Simulation summary

crystal	symmetry	system	theory	remark	result	experiment
PtVGeSi	P4mm	-	DFT (PBEsol)	-	D(E) averaged from about 0.2 eV below to about 0.2 eV above E_F 0.651 states/eV per atom; isotropic shear modulus μ (Hill approximation) 70.87 GPa; aggregate Young's modulus Y (VRH) 186.9 GPa; C11 206.3 GPa; C12 145.5 GPa; C13 147.1 GPa	-
Sc-Ru-Cu-Sn compound ScRuCuSn	F-43m	-	HSE12s	-	D(E) averaged from about 0.2 eV below to about 0.2 eV above E_F 0.518 states/eV per atom; average v_F 6.066 10⁵ m/s	-
A15 Ta3Au	-	under biaxial strain of -1% in the (111) plane	DFT-LDA	-	D(E) averaged from about 0.2 eV below to about 0.2 eV above E_F 1.460 states/eV per atom	-
Zr-Ir-Co compound ZrIrCo4	F-43m	uniaxial [001] strain of +1.5%	DFT (PBEsol)	-	D(E) averaged from about 0.2 eV below to about 0.2 eV above E_F 1.264 states/eV per atom; spin polarization near the Fermi level -64.21 %; maximum local spin moment 1.453 Bohr magnetons; MAE per atom (> 0 for easy axis) 0.104 meV per atom; MCA energy density (+ easy axis, − easy plane) 1.327 MJ/m³; orbital part of the moment on the most strongly magnetic element 0.059 Bohr magnetons	-
vanadium germanide (V7Ge)	Pm-3	-	HSE06 hybrid DFT	-	D(E) averaged from about 0.2 eV below to about 0.2 eV above E_F 0.565 states/eV per atom; isotropic shear modulus μ (Hill approximation) 103.3 GPa; aggregate Young's modulus Y (VRH) 265.5 GPa; C11 351.6 GPa; C12 134.2 GPa; C44 99.77 GPa	-
plutonium antimonide (PuSb)	P63/mmc	-	DFT-LDA	-	D(E) averaged from about 0.2 eV below to about 0.2 eV above E_F 3.464 states/eV per atom; average v_F 0.532 10⁵ m/s; spin polarization near the Fermi level 97.08 %; maximum local spin moment 5.017 Bohr magnetons; energy relative to the Pm-3m phase 107.2 meV per atom	PuSb (Fm-3m): ordered moment 0.63 μB (for Pu)
MgLa2CoCu	P4/mmm	-	SCAN	-	D(E) averaged from about 0.2 eV below to about 0.2 eV above E_F 0.615 states/eV per atom	-
Mn2Hg2SeTe3	Cm	lattice fixed to that of Zn2Hg2SeTe3	DFT (PBEsol)	doubtful: it relaxed to a cell whose proportions differ from the given one's by over 8%	D(E) averaged from about 0.2 eV below to about 0.2 eV above E_F 0.280 states/eV per atom; spin polarization near the Fermi level -39.73 %; maximum local spin moment 4.163 Bohr magnetons	-
AgCuS2	P21/c	-	LAK	-	D(E) averaged from about 0.2 eV below to about 0.2 eV above E_F 0.371 states/eV per atom	-
iron boride (FeB2)	P6/mmm	lattice fixed to that of AlB2	HSE06 hybrid DFT	-	D(E) averaged from about 0.2 eV below to about 0.2 eV above E_F 0.195 states/eV per atom; spin polarization near the Fermi level -55.91 %; maximum local spin moment 3.383 Bohr magnetons	-
Zn-Ni compound ZnNi3	I4/mmm	lattice fixed to that of NbNi3	optB88-vdW	-	D(E) averaged from about 0.2 eV below to about 0.2 eV above E_F 1.291 states/eV per atom; average v_F 1.978 10⁵ m/s; spin polarization near the Fermi level -51.94 %; maximum local spin moment 0.403 Bohr magnetons	-
CoPd	R-3m	-	DFT-LDA	-	D(E) averaged from about 0.2 eV below to about 0.2 eV above E_F 1.109 states/eV per atom; average v_F 3.539 10⁵ m/s; spin polarization near the Fermi level -72.93 %; maximum local spin moment 1.847 Bohr magnetons; MAE per atom (> 0 for easy axis) 0.140 meV per atom; MCA energy density (+ easy axis, − easy plane) 1.761 MJ/m³	CoPd (alloy, Fm-3m): ordered moment 2 μB (for Co, neutron diffuse scattering)
Y-Ga compound YGa3	Pm-3m	under biaxial strain of -3% in the (001) plane	LAK	-	D(E) averaged from about 0.2 eV below to about 0.2 eV above E_F 0.394 states/eV per atom	-
Pt-Cu-Ga-Mg compound PtCuGaMg	F-43m	-	WC	-	D(E) averaged from about 0.2 eV below to about 0.2 eV above E_F 0.301 states/eV per atom; average v_F 10.60 10⁵ m/s	-
strontium copper germanide (SrCuGe)	P63/mmc	-	vdW-DF-C09	-	D(E) averaged from about 0.2 eV below to about 0.2 eV above E_F 0.907 states/eV per atom	-
Au-Pd compound AuPd4	R-3m	-	DFT (PBEsol)	-	D(E) averaged from about 0.2 eV below to about 0.2 eV above E_F 1.735 states/eV per atom; energy relative to the I4/mmm phase 9.90 meV per atom	-